Computed values

Ag3 Bi1 O6 Tl2 (space group C2/m, No. 12), +0.8% biaxial strain in the (100) plane
functional: DFT (PBEsol)
atomic volume: 16.8 Å3/atom

Al1 As2 In2 N1 (space group P3m1, No. 156)
functional: DFT-LDA
atomic volume: 21.4 Å3/atom

Li2VI3F (space group Immm)
functional: DFT (r2SCAN)
atomic volume: 26.8 Å3/atom

Al1 Na1 Se2 (space group C2, No. 5)
functional: PET-OMat-S (machine-learned potential)
atomic volume: 38.0 Å3/atom
lab value: Al1 Na1 Se2 (C2/c): volume 24.88 Å³/atom (diffraction)

Ge3 S5 Se1 (space group R3, No. 146)
functional: vdW-DF2
atomic volume: 22.9 Å3/atom

Hf1 N4 Nb1 Zr2 (space group Pmm2, No. 25)
functional: PET-OMat-S (machine-learned potential)
atomic volume: 11.7 Å3/atom

ordered SnS<sub>0.25</sub>Se<sub>0.5</sub>Te<sub>0.25</sub> (space group P4mm, No. 99)
functional: DFT (r2SCAN)
atomic volume: 28.5 Å3/atom

Al3 As1 P2 (space group Imm2, No. 44), -1.6% biaxial strain in the (001) plane
functional: GFN1-xTB (tight binding)
atomic volume: 21.1 Å3/atom

Ag2 Ga1 Si1 Y1 (space group Cmcm, No. 63)
functional: DFT (r2SCAN)
atomic volume: 18.9 Å3/atom

Al1 Ba1 Cu2 (space group R-3m, No. 166)
functional: DFT (PBEsol)
atomic volume: 22.2 Å3/atom

VMnAl2 (space group F-43m)
functional: DFT (r2SCAN)
atomic volume: 12.7 Å3/atom

Cr1 Mo2 Pd6 Zn3 (space group Cmmm, No. 65)
functional: SevenNet-l3i5 (machine-learned potential)
remark: not the ground state; doubtful: it relaxed to a cell whose proportions differ from the given one's by over 8%
atomic volume: 14.9 Å3/atom

CaGeCl4 (space group C2/m)
functional: DFT-LDA
atomic volume: 24.6 Å3/atom

CsNaHgSe2 (space group I-4m2)
functional: PBEsol+D3(BJ)
atomic volume: 27.7 Å3/atom

Bi1 Cd1 P1 Si1 (space group I2<sub>1</sub>2<sub>1</sub>2<sub>1</sub>, No. 24)
functional: BEEF-vdW
atomic volume: 27.9 Å3/atom

C5 Nb2 Ti1 W2 (space group P3m1, No. 156)
functional: PET-OMat-S (machine-learned potential)
atomic volume: 11.0 Å3/atom

γ-gallium monoselenide, +1.6% uniaxial strain along [11-20]
functional: DFT-LDA
atomic volume: 23.6 Å3/atom
lab value: unstrained GaSe (P63/mmc): volume 24.24 Å³/atom (diffraction)

Bi1 In2 S1 (space group R-3m, No. 166)
functional: DFT (r2SCAN)
remark: doubtful: it relaxed to a cell whose proportions differ from the given one's by over 8%
atomic volume: 26.4 Å3/atom

ordered K<sub>0.5</sub>Rb<sub>0.5</sub>MgAs (space group P4mm, No. 99)
functional: PBEsol+D3
atomic volume: 26.8 Å3/atom

ordered Sn<sub>0.25</sub>Si<sub>0.125</sub>Ge<sub>0.625</sub> (space group Cm, No. 8), +3% biaxial strain in the (001) plane
functional: hybrid DFT (HSE06)
atomic volume: 26.3 Å3/atom

Au3 Pd1 Pt8 (space group C2/m, No. 12)
functional: MACE-MPA-0 (machine-learned potential)
atomic volume: 16.2 Å3/atom

Pt2Mo-type MoNi<sub>2</sub>
functional: PET-OMAD-S (machine-learned potential)
atomic volume: 11.9 Å3/atom

manganese diantimonide (MnSb<sub>2</sub>) (space group I4/mcm, No. 140)
functional: hybrid DFT (HSE06)
atomic volume: 23.0 Å3/atom

monoclinic Cu<sub>2</sub>SiS<sub>3</sub> (space group Cc, No. 9)
functional: CHGNet 0.3.0 (machine-learned potential)
atomic volume: 17.8 Å3/atom